Computed values

formula	space group	experiment	functional	calculated energy band gap [eV]
thallium lead iodide	Pm-3m	TlPbI3 (Cmcm): band gap = 2.25 eV (single crystal)	GW (G₀W₀@PBE)	1.79
Au3In	Cmmm	-	LDA	0.00